Simulation summary

Task: estimate the DFT (r2SCAN) result for B2 Fe1 Mn1 (space group Amm2, #38).
Answer: maximum local magnetic moment 2.48 μ_B, J_s 1.55 T, modulus of the electron spin polarization P(E_F) 18 % and energy gain of the FM state over the most stable alternative spin configuration 44 meV per magnetic atom
As measured, B2 Fe1 Mn1 (alloy, Pnma) has a saturation moment per atom of 0.6816 μB (magnetometry).

Q: What does hybrid DFT (HSE06) give for Pb15CrTe16 (space group Im-3m)?
A: The maximum local magnetic moment is 4.01 μ_B and the J_s is 0.04 T.

Q: What does DFT (r2SCAN) give for Nb1 Pd1 Ti2 (space group Fm-3m, #225) (remark: the magnetic order is undecided)?
A: The maximum local magnetic moment is 0.11 μ_B, the J_s is 0.03 T, the modulus of the electron spin polarization P(E_F) is 15 % and the energy gain of the FM state over the most stable alternative spin configuration is 1 meV per magnetic atom.

Q: What does DFT (r2SCAN) give for Mn2 Pd3 (space group C2/m, #12)?
A: The maximum local magnetic moment is 4.00 μ_B, the J_s is 0.00 T, the modulus of the electron spin polarization P(E_F) is 0.00 % and the energy gain of the FM state over the most stable alternative spin configuration is -139 meV per magnetic atom.
As measured, Mn0.80Pd1.20 (alloy, CuAuI type, P4/mmm) has an ordered moment of 4.2 μB (for Mn, 298 K, neutron diffraction).

Task: estimate the hybrid DFT (HSE06) result for Mo7 Nb8 O32 Sb1 (space group Fmm2, #42).
Answer: maximum local magnetic moment 1.60 μ_B and J_s 0.06 T

Task: estimate the DFT (r2SCAN) result for Mg2 Mn1 O6 W1 (space group P21/c, #14).
Answer: maximum local magnetic moment 3.96 μ_B, J_s 0.00 T and energy gain of the FM state over the most stable alternative spin configuration -16 meV per magnetic atom

Task: estimate the r²SCAN+rVV10 result for 3R-NbSe2 (space group R3m) (remark: the magnetic order is undecided).
Answer: maximum local magnetic moment 0.54 μ_B, J_s 0.15 T, modulus of the electron spin polarization P(E_F) 70 % and energy gain of the FM state over the most stable alternative spin configuration 1 meV per magnetic atom

Q: What does DFT (PBEsol) give for Ca32 Mo1 N32 Ti7 (space group P1, #1) (remark: the magnetic order is undecided)?
A: The maximum local magnetic moment is 0.13 μ_B, the J_s is 0.02 T and the modulus of the electron spin polarization P(E_F) is 28 %.

Task: estimate the r²SCAN+U result for Cr1 Mg1 O12 P3 Ti1 (space group R3c, #161) (remark: the magnetic order is undecided).
Answer: maximum local magnetic moment 2.38 μ_B, J_s 0.16 T and energy gain of the FM state over the most stable alternative spin configuration 0.0 meV per magnetic atom

Task: estimate the r²SCAN+U result for Ce4 F24 Na4 Rb7 Sn1 (space group P1, #1) (remark: the magnetic order is undecided).
Answer: maximum local magnetic moment 0.93 μ_B, J_s 0.05 T and energy gain of the FM state over the most stable alternative spin configuration 0.0 meV per magnetic atom

Q: What does r²SCAN+U+rVV10 give for I6 Mn1 Sn2 (space group P-31m, #162)?
A: The maximum local magnetic moment is 4.64 μ_B, the J_s is 0.00 T and the energy gain of the FM state over the most stable alternative spin configuration is -1 meV per magnetic atom.

Q: What does r²SCAN+rVV10 give for GdSiI (space group P-3m1)?
A: The maximum local magnetic moment is 7.07 μ_B, the J_s is 0.00 T, the modulus of the electron spin polarization P(E_F) is 0.00 % and the energy gain of the FM state over the most stable alternative spin configuration is -18 meV per magnetic atom.

Q: What does DFT (r2SCAN) give for PuGe3 (space group Pm-3m)?
A: The maximum local magnetic moment is 4.85 μ_B, the J_s is 0.00 T, the modulus of the electron spin polarization P(E_F) is 0.00 % and the energy gain of the FM state over the most stable alternative spin configuration is -119 meV per magnetic atom.

Task: estimate the hybrid DFT (HSE06) result for Ca2 Mo1 O4 (space group Pbca, #61).
Answer: maximum local magnetic moment 1.00 μ_B, J_s 0.00 T and energy gain of the FM state over the most stable alternative spin configuration -73 meV per magnetic atom

Q: What does DFT (r2SCAN) give for Co1 Ga1 Mg1 (space group Imma, #74)?
A: The maximum local magnetic moment is 1.52 μ_B, the J_s is 0.37 T, the modulus of the electron spin polarization P(E_F) is 32 % and the energy gain of the FM state over the most stable alternative spin configuration is 10 meV per magnetic atom.

Q: What does DFT (r2SCAN) give for Ag1 F3 Ni1 (space group Cmcm, #63)?
A: The maximum local magnetic moment is 1.70 μ_B, the J_s is 0.00 T and the energy gain of the FM state over the most stable alternative spin configuration is -21 meV per magnetic atom.

Q: What does r²SCANh give for Ga26 Mn1 N27 (space group Fm-3m, #225) (remark: the magnetic order is undecided)?
A: The maximum local magnetic moment is 3.64 μ_B and the J_s is 0.09 T.

Task: estimate the r²SCAN+rVV10 result for Gd2AgSi3 (space group Fddd) (remark: the magnetic order is undecided).
Answer: maximum local magnetic moment 7.15 μ_B, J_s 0.00 T, modulus of the electron spin polarization P(E_F) 0.00 % and energy gain of the FM state over the most stable alternative spin configuration -6 meV per magnetic atom

Task: estimate the r²SCAN+U+rVV10 result for fingerite (Cu11V6O26) (remark: the magnetic order is undecided).
Answer: maximum local magnetic moment 0.72 μ_B, J_s 0.02 T and energy gain of the FM state over the most stable alternative spin configuration -9 meV per magnetic atom

Q: What does DFT (r2SCAN) give for Cr1 O16 Zr7 (space group P1, #1) (remark: the magnetic order is undecided)?
A: The maximum local magnetic moment is 1.64 μ_B, the J_s is 0.08 T and the energy gain of the FM state over the most stable alternative spin configuration is 0.0 meV per magnetic atom.

Task: estimate the DFT (r2SCAN) result for Li8 Nb1 O6 (space group P-1, #2).
Answer: maximum local magnetic moment 0.45 μ_B, J_s 0.00 T and energy gain of the FM state over the most stable alternative spin configuration -4 meV per magnetic atom

Task: estimate the DFT (r2SCAN) result for Cu3 Fe1 Se4 (space group P-43m, #215).
Answer: maximum local magnetic moment 3.09 μ_B, J_s 0.21 T, modulus of the electron spin polarization P(E_F) 94 % and energy gain of the FM state over the most stable alternative spin configuration 35 meV per magnetic atom

Q: What does DFT (r2SCAN) give for Co6 Fe1 Zn3 (space group P21/m, #11)?
A: The maximum local magnetic moment is 2.99 μ_B, the J_s is 0.00 T, the modulus of the electron spin polarization P(E_F) is 0.00 % and the energy gain of the FM state over the most stable alternative spin configuration is -8 meV per magnetic atom.

Q: What does DFT (r2SCAN) give for Ni5 Pt6 (space group P1, #1)?
A: The maximum local magnetic moment is 1.05 μ_B, the J_s is 0.52 T, the modulus of the electron spin polarization P(E_F) is 57 % and the energy gain of the FM state over the most stable alternative spin configuration is 50 meV per magnetic atom.

Q: What does DFT (r2SCAN) give for pyrochlore La2Ir2O7 (remark: the magnetic order is undecided)?
A: The maximum local magnetic moment is 0.35 μ_B, the J_s is 0.00 T, the modulus of the electron spin polarization P(E_F) is 0.00 % and the energy gain of the FM state over the most stable alternative spin configuration is -3 meV per magnetic atom.

Q: What does DFT (r2SCAN) give for Cr1 O40 S8 Ti7 (space group P1, #1) (remark: the magnetic order is undecided)?
A: The maximum local magnetic moment is 1.52 μ_B, the J_s is 0.03 T and the energy gain of the FM state over the most stable alternative spin configuration is 0.0 meV per magnetic atom.

Task: estimate the r²SCAN+U+rVV10 result for O24 Sc7 V9 (space group P1, #1).
Answer: maximum local magnetic moment 1.57 μ_B, J_s 0.48 T and energy gain of the FM state over the most stable alternative spin configuration 1 meV per magnetic atom

Task: estimate the DFT (r2SCAN) result for Nb7 O32 Si8 V1 (space group Cm, #8) (remark: the magnetic order is undecided).
Answer: maximum local magnetic moment 1.60 μ_B and J_s 0.00 T

Task: estimate the r²SCAN+U result for Ba7 Mg2 Mn3 O20 V2 (space group R-3m, #166).
Answer: maximum local magnetic moment 2.55 μ_B, J_s 0.00 T and energy gain of the FM state over the most stable alternative spin configuration -17 meV per magnetic atom

Task: estimate the DFT (r2SCAN) result for Pu2Ni3Si (space group P63/mmc).
Answer: maximum local magnetic moment 4.53 μ_B, J_s 0.00 T, modulus of the electron spin polarization P(E_F) 0.00 % and energy gain of the FM state over the most stable alternative spin configuration -48 meV per magnetic atom

Task: estimate the r²SCAN+rVV10 result for Ca16Mg7CrBi16 (space group P1).
Answer: maximum local magnetic moment 3.86 μ_B, J_s 0.00 T, modulus of the electron spin polarization P(E_F) 0.00 % and energy gain of the FM state over the most stable alternative spin configuration -4 meV per magnetic atom

Q: What does DFT (r2SCAN) give for Li1 Mn1 Ni1 O4 (space group Imma, #74)?
A: The maximum local magnetic moment is 2.49 μ_B, the J_s is 0.18 T and the energy gain of the FM state over the most stable alternative spin configuration is -5.5 meV per magnetic atom.